Calculated properties

| compound | symmetry | case | method | remark | result | experiment |
|---|---|---|---|---|---|---|
| cubic Laves phase ZrV$_2$ | - | Nb substitutional on Zr ($\mathrm{Nb_{Zr}}$), on 1 of 8 sublattice sites | vdW-DF-C09 | - | density of electronic states g(E) within roughly 0.4 eV on either side of the Fermi level 1.824 states/eV per atom | - |
| IrCu$_2$Al$_3$ | #65 | - | DFT-PBEsol | - | density of electronic states g(E) within roughly 0.2 eV on either side of the Fermi level 0.242 states/eV per atom; shear modulus (VRH average) 66.64 GPa; Hill-averaged Young's modulus 176.6 GPa; polycrystalline Poisson's ratio ν (Hill average) 0.325; aggregate compressional wave velocity V$_P$ 5.504 km s⁻¹; aggregate shear-wave velocity V$_S$ 2.804 km s⁻¹ | - |
| MgZnO$_2$ | #166 | Ga substitutional on Zn (GaZn), on 1 of 7 sublattice sites | DFT-PBEsol | - | substitution energy E$_{sub}$ 1.18 eV | - |
| niobium diarsenide | #12 | neutral vacant Nb site (VNb), Nb-rich case, periodic cell with 36 atoms | PET-OMAD-S+D3(BJ) (machine-learned potential) | - | defect formation energy 3.93 eV | - |
| AuCuSn2 | P-3m1 | (10-10) surface, 14.7 Å film | DFT-PBEsol | - | mean nearest-neighbor separation 2.641 Å; vertical distance between the film's topmost and bottommost nuclei 13.08 Å; shortest interatomic distance d$_{min}$ 2.593 Å | - |
| Ti2SiGe | P-6m2 | (010) surface, 7.0 Å film | optB88-vdW | doubtful: it includes the strain energy of another functional's geometry | surface energy 1.97 J/m^2 | - |
| AgAuSn | I4mm | (100) surface, 5.5 Å film | DFT-PBEsol | - | mean nearest-neighbor separation 2.820 Å; vertical distance between the film's topmost and bottommost nuclei 3.592 Å; shortest interatomic distance d$_{min}$ 2.754 Å | - |
| CoPtSi$_4$ | #166 | Ga substitutional on Pt (GaPt), doped with 25% gallium | DFT-PBEsol | - | density of electronic states g(E) within roughly 0.4 eV on either side of the Fermi level 0.284 states/eV per atom | - |
| HfSn3Si2Ge2O16 | Pmm2 | - | DFT-PBE | - | formation enthalpy -1.98 eV atom⁻¹ | - |
| W$_4$Mo$_3$(110) | #139 | 8.9 Å thick layer | DFT-r2SCAN | - | surface energy 3.35 J/m^2 | - |
| Ca$_4$Sb$_2$Se | #187 | - | PBE+D3 | doubtful: it includes the strain energy of another functional's geometry | formation enthalpy -1.17 eV atom⁻¹ | - |
| HfTaSe$_4$ | #10 | - | DFT (LDA) | - | atomic volume 21.8 Å³ per atom | - |
| PbSiGe$_2$(11-20) | #160 | 6.3 Å thick layer | DFT-PBEsol | - | E$_{vac}$ − E$_F$ 4.71 eV | - |
| ScHf2C3 | P-3m1 | neutral Sc vacancy, 24-atom cell, from the pure elements | PET-OMAD-S (machine-learned potential) | - | defect formation energy 8.51 eV | - |
| Hg$_2$MgSeTe$_2$(100) | #119 | 4.6 Å thick layer | DFT-HSE06 | - | CBM depth below vacuum 3.94 eV | - |
| GeSi$_3$O$_8$ | #5 | neutral vacant Si site (VSi) (site 2 of 2), 24 atoms per supercell, pure elements as reference | SevenNet-l3i5 (machine-learned potential) | - | defect formation energy 15.23 eV | - |
| beta-silicon nitride | - | S substitutional on N (SN) (site 2 of 2), on 1 of 16 sublattice sites | DFT-PBE | doubtful | net magnetic moment of the simulation cell (spin only) 0.159 μ_B; largest local spin magnetic moment μ$_{spin}$ 0.010 μ_B | - |
| Ba$_3$Sr | #225 | - | PBE+D3(BJ) | - | density of electronic states g(E) within roughly 0.2 eV on either side of the Fermi level 1.439 states/eV per atom; average v$_F$ 2.655 10⁵ m/s | - |
| TiMo | #65 | - | SCAN | - | density of electronic states g(E) within roughly 0.2 eV on either side of the Fermi level 1.019 states/eV per atom; average v$_F$ 5.056 10⁵ m/s | - |
| InGaN2 | C2/m | - | PET-OMat-S (machine-learned potential) | - | shear modulus (VRH average) 65.81 GPa; Hill-averaged Young's modulus 175.2 GPa | - |
| BST50 | #160 | - | HSE03 | - | computed band gap E$_g$ 3.55 eV | Ba0.5Sr0.5TiO3 (alloy, Pm-3m): optical gap 3.96 eV (film) |
| B$_2$NP(11-20) | #156 | 5.8 Å thick layer | DFT-HSE06 | - | CBM depth below vacuum 4.05 eV | - |
| FeB-type hafnium monosilicide | - | - | DFT-PBEsol | - | atomic volume 16.8 Å³ per atom | volume 16.97 Å³/atom (diffraction) |
| Li$_4$Mg$_3$Cd | #166 | Zn substitutional on Mg (ZnMg) (8-fold site), on 1 of 12 sublattice sites | DFT-r2SCAN | - | density of electronic states g(E) within roughly 0.4 eV on either side of the Fermi level 0.346 states/eV per atom | - |
| Nb2Mo3 | C2/m | (110) surface, 12.7 Å film | DFT-PBEsol | - | surface energy 3.19 J/m^2 | - |
| Ti7NbC4 | R3m | Cl substituting for C (next to 1 Nb and 5 Ti), 25% Cl | DFT-PBE | - | unit-cell edge length c 15.32 Å; mean dopant–neighbour distance over the 6 closest atoms 2.370 Å; ΔV/V (per-atom volumes) 5.561 % | - |
| Hf2S3Se | P3m1 | neutral Se vacancy, 24-atom cell, from the pure elements | PBE+D3(BJ) | - | defect formation energy 1.80 eV | - |
| magnesium silicon nitride(11-20) | #166 | 7.1 Å thick layer | DFT (LDA) | doubtful: it includes the strain energy of another functional's geometry | surface energy 2.83 J/m^2 | - |
| GaAlNP | P3m1 | - | PET-OMAD-S+D3(BJ) (machine-learned potential) | - | shear modulus (VRH average) 52.02 GPa; Hill-averaged Young's modulus 136.4 GPa; elastic tensor component C$_{11}$ 187.3 GPa; elastic tensor component C$_{12}$ 80.80 GPa; elastic tensor component C$_{13}$ 78.44 GPa; elastic tensor component C$_{33}$ 238.8 GPa | - |
| β-LiAl | Fd-3m | - | DFT-PBE | - | atomic volume 16.1 Å³ per atom | - |
| half-Heusler TaFeSb | #216 | - | DFT-HSE06 | - | computed minimum direct band gap 2.427 eV | - |
| low cristobalite (silica) | - | - | DFT-PBEsol | - | computed widest band gap in the vicinity of the Fermi level 5.513 eV; computed highest occupied to lowest unoccupied eigenvalue gap 5.513 eV | SiO2 (amorphous, fused silica): band gap 8.9 eV |